First-principles data

shcherbinaite (V2O5) | PBE+D3(BJ) | lattice constant a 3.560 Å | lattice constant b 11.62 Å | lattice constant c 4.391 Å | density 3.324 g/cm³ | mean distance to the nearest neighbour 1.699 Å | mean spacing of the layers 4.391 Å [observed: a = 3.564, b = 11.512, c = 4.368 Å (292 K, diffraction, on the paper's own axes), density = 3.335 g/cm³]
Ru2Rh3CoAl6 (Pmmm) | LDA | density of states within about 0.4 eV of the Fermi level 0.339 states/eV per atom
In2Ga2AlP5(0 1 0) (Imm2), 4.0 Å film | optB88-vdW (remark: doubtful: it includes the strain energy of another functional's geometry) | surface energy 0.7 J/m2
Cd2TiSnO6 (R3) | HSE03 | calculated band gap 3.5 eV
Ru2P (Fm-3m) | PBEsol | volume 14 Å³/atom [observed: Ru2P (Pnma): volume = 13.09 Å³/atom (diffraction)]
Ti8Al4CN3 (P-3m1) | r2SCAN | density of states within about 0.4 eV of the Fermi level 0.422 states/eV per atom
InTaS2Se2(0 0 1) (P2_1/c), 6.3 Å film | rev-vdW-DF2 | ionization potential 5.8 eV
α-Ge(1 1 0), 8.0 Å film, hydrogen-capped | rSCAN | calculated band gap 1.2 eV
Ti2SiGe (P-6m2), neutral missing Ge atom, 36-atom cell | PBEsol | mean outward shift of the defect site's first shell of neighbours -0.148 Å | largest shift of a host atom 0.194 Å
δ-Al3Ni2 (P-3m1), neutral missing Ni atom, 30-atom cell, Al-rich | PET-OMat-S (machine-learned potential) | formation energy 0.4 eV
MnFeSe2(11-20) (P-3m1), 3.8 Å film | PBE | work function 5.2 eV
body-centered cubic Au(1 1 1), 8.4 Å film | PBEsol | mean distance to the nearest neighbour 2.717 Å | distance between the film's outermost nuclei 6.855 Å | shortest distance between two atoms 2.693 Å
NbO2 (I4_1/a), neutral missing Nb atom, 24-atom cell, Nb-rich | LAK (remark: doubtful: it includes the strain energy of another functional's geometry) | formation energy 2.8 eV
Mg2CdSnO4 (Pm), Cu substituting for Mg (site 1 of 2), 1 in 8 | rev-vdW-DF2 (remark: doubtful) | calculated widest gap near the Fermi level 0.786 eV
Te (Cmmm), (100) surface, 4.5 Å film | r2SCAN (remark: doubtful: it includes the strain energy of another functional's geometry) | surface energy 0.4 J/m2
WS2, neutral missing S atom in a sheet, 36-atom cell, W-rich | SevenNet-l3i5 (machine-learned potential) | formation energy 1.2 eV